Computed values

Formula; Space group; System; Functional; Remark; Result; measured
Sc3Ga2B4Al3N12; P3; -; optB88-vdW; doubtful: it includes the strain energy of another functional's geometry; enthalpy of formation -1.27 eV atom⁻¹; -
HfTa4C5; C2/m; neutral N interstitial, 30-atom cell, from the pure elements; PBEsol; -; E_f 3.58 eV; -
tin(IV) selenide (SnSe2); -; two-dimensional (2D) nanosheet; HSE06; -; electron affinity 5.00 eV; -
γ-CuBr; F-43m; -; PET-MAD-S 1.6 (machine-learned potential); -; V/N 22.5 Å³/atom; volume 23.09 Å³/atom (diffraction)
In5GaN6 (10-10) surface; P31m; slab thickness = 15.6 Å; r2SCAN; -; "mean NN distance 2.055 Å; film thickness measured between the outermost atomic centers 14.20 Å; shortest interatomic distance d_min 1.929 Å"; -
gallium(III) antimonide (GaSb); -; (10-10) slab, t ≈ 11 Å, outermost Sb atoms replaced with P; PBEsol+D3(BJ); -; calculated bandgap energy 0.43 eV; -
Sn3SiGe4; Cm; neutral O at an interstitial site, -0.5% biaxial epitaxial strain on (11-20) (ordered-phase indexing), 32-atom simulation cell, elemental phases as reference; r2SCAN; doubtful: it includes the strain energy of another functional's geometry; E_f -2.62 eV; -
CuAl2-type chromium diantimonide (1 0 1) surface; I4/mcm; slab thickness = 8.5 Å; r2SCAN; -; magnetic moment per atom 1.01 μ_B/atom; -
SiSn; F-43m; (110) surface, 6.4 Å film, hydrogen-capped; HSE06@PBE; -; E_vac − E_VBM 5.04 eV; -
WMoS2Te2; Cm; two-dimensional (2D) nanosheet, 1-layer; HSE06@PBE; -; electron affinity 3.61 eV; -
boron monoarsenide (BAs); P3m1; two-dimensional (2D) nanosheet, 3 layers thick; rev-vdW-DF2; -; "mean NN distance 1.956 Å; vertical distance between the top and bottom atoms 7.428 Å; average layer-to-layer distance 3.689 Å"; -
ZrWC2; P-6m2; (11-20) surface, 9.3 Å film; r2SCAN+SOC; -; vacuum work function 3.88 eV; -
In2AlN3; -; (100) slab, slab thickness of about 10 Å, indexed in the ordered cell, In atoms nearest the surface replaced with Ga; PBEsol; -; E_vac − E_VBM 5.61 eV; -
In3Al2P5; Imm2; neutral In on the Al site, 30-atom cell, chemical potentials of the pure elements; r2SCAN; doubtful: it includes the strain energy of another functional's geometry; E_f 0.63 eV; -
WSeTe; Pm; -; rev-vdW-DF2; -; "calculated maximum gap around the Fermi energy 0.774 eV; calculated occupied-unoccupied gap 0.774 eV"; -
Hf2TaNbC4; C2/m; neutral vacant Hf site (site 3 of 3), 32-atom cell, chemical potentials of the pure elements; PBEsol; doubtful: it includes the strain energy of another functional's geometry; E_f 7.08 eV; -